Simulation summary

When CuGe2As3 (Imm2, #44) is calculated with r2SCAN (remark: without LO-TO splitting), the top optical phonon is 278 cm-1.
When LaY3Sb2Se2 (Pm, #6) (-1.5% biaxial strain in the (100) plane) is calculated with r2SCAN, the longest distance from Sb to its first shell of neighbours is 3.135 Å and the strain normal to the (100) plane is 1.527 %.
We ran MACE-MPA-0 (machine-learned potential) on CaAu2Se2 (P-3m1, #164) and found that its shear modulus (Hill average) is 10.02 GPa, its Young's modulus (Hill average) is 27.72 GPa, its elastic constant C11 is 89.73 GPa, its elastic constant C12 is 62.48 GPa, its elastic constant C13 is 11.77 GPa and its elastic constant C33 is 47.69 GPa.
We ran PBEsol on Li2SrGeSe2S2 (Fmm2, #42) and found that its energy of formation is -1.2 eV/atom.
When SnSi5 (P3m1, #156) is calculated with r2SCAN (remark: doubtful: the gap is so narrow that the bands may be inverted), the hole mass (harmonic mean over directions) is 0.194 m_e.
We ran WC on ZnGa2SeSTe2 (P1, #1) and found that its theoretical band gap is 1.2 eV.
When magnesium boron nitride (P4/mmm, #123) (+3% biaxial strain in the (001) plane) is calculated with LDA, the energy relative to the unstrained cell is 16.27 meV/atom and the mean in-plane stress, positive in tension is 7.771 GPa.
When BaMgBO3F (P-6) is calculated with PBEsol, the theoretical smallest direct gap is 5.110 eV.
When HfAgInSn (Pmmm) is calculated with r2SCAN, the density is 10.42 g/cm³, the mean distance to the nearest neighbour is 3.016 Å, the lattice constant a is 4.155 Å, the lattice constant b is 4.373 Å, the lattice constant c is 4.560 Å and the mean distance from the Hf site to its 12 nearest neighbours is 3.087 Å.
We ran r2SCAN on Mg3La3Sc3CdIn2 (Imm2, #44) and found that its energy of formation is -0.3 eV/atom.
We ran MACE-MPA-0 (machine-learned potential) on Na3TeF (Pm-3m) and found that its lowest optical phonon at the zone centre (negative if imaginary) is 114.7 cm⁻¹.
When HgZn4Te5 (I-4m2) (+3.6% shear strain between [100] and [001]) is calculated with PBEsol, the energy relative to the unstrained cell is 3.415 meV/atom and the shear stress is 1.042 GPa.
We ran GW (G₀W₀@PBE) on BN (P-6m2) and found that its theoretical band gap is 5.8 eV. Measurements on it find an optical gap of 6.04 eV (deep-UV cryogenic micro-photoluminescence of the exciton).
When Pt3Sn2Pb (R32) is calculated with r²SCAN+rVV10, the energy of formation is -0.5 eV/atom.
When 15R-zinc(II) sulfide (R3m, #160) (-4.5% uniaxial strain along [1-100]) is calculated with PET-OMAD-S (machine-learned potential), the energy relative to the unstrained cell is 11.48 meV/atom and the uniaxial stress, positive in tension is -4.042 GPa.
We ran HSE06 on In3Al2P3Sb2 (R3m, #160) (+0.75% shear strain between [11-20] and [0001]) and found that its theoretical smallest direct gap is 0.234 eV, its energy relative to the unstrained cell is 0.140 meV/atom and its shear stress is 0.224 GPa.
When Cs2HfCl2I4 (C2/m, #12) is calculated with HSE06, the theoretical band gap is 3.4 eV.
We ran PBEsol on VRuO4 (Cmmm, #65) and found that its energy of formation is -1.8 eV/atom.
We ran PBEsol on YZnCuSi2 (I-4m2) and found that its bulk modulus is 113 GPa.
When LaIrGe (P-6m2) is calculated with PBEsol (remark: without LO-TO splitting), the top optical phonon is 222 cm-1.
When BaSrGe4As4 (P2/m, #10) is calculated with rVV10, the lowest optical phonon at the zone centre (negative if imaginary) is 55.62 cm⁻¹.
When Y4BiP2Se (P2/m, #10) is calculated with MACE-MPA-0 (machine-learned potential), the bulk modulus is 75 GPa.
We ran HSE06 on NaTe (R3m, #160) and found that its volume is 32 Å³/atom.
When YZrSn (P4/nmm) is calculated with r2SCAN, the lowest optical phonon at the zone centre (negative if imaginary) is 81.87 cm⁻¹.
We ran LDA on MoNi3Al2 (P4/mmm, #123) and found that its density of states within about 0.4 eV of the Fermi level is 0.663 states/eV per atom.
We ran HSE06 on InAlGaAs2Sb (Cm, #8) and found that its theoretical band gap is 0.2 eV.
When Cs2Na2Mg4AsP3 (I4mm, #107) is calculated with LDA, the energy of mixing from CsNaMg2P2 and CsNaMg2As2 in the P4mm structure is -3.302 meV/atom.
We ran rVV10 on δ-gallium(II) selenide (P63mc, #186) (+2% uniaxial strain along [11-20]) and found that its energy relative to the unstrained cell is 2.374 meV/atom and its uniaxial stress, positive in tension is 1.466 GPa.
We ran HSE03 on Cs2CdHgSb2 (P-6m2, #187) (on the lattice of Rb2CdHgSb2) and found that its theoretical band gap is 0.0 eV.
When Mg8SeSTe6 (Pm) (+2% uniaxial strain along [010]) is calculated with r2SCAN, the lowest optical phonon at the zone centre (negative if imaginary) is 45.10 cm⁻¹.
We ran PET-OMAD-S (machine-learned potential) on AuSnBi (F-43m, #216) and found that its volume is 27 Å³/atom.
When AgScGeS4 (I-4, #82) is calculated with r2SCAN, the volume is 25 Å³/atom.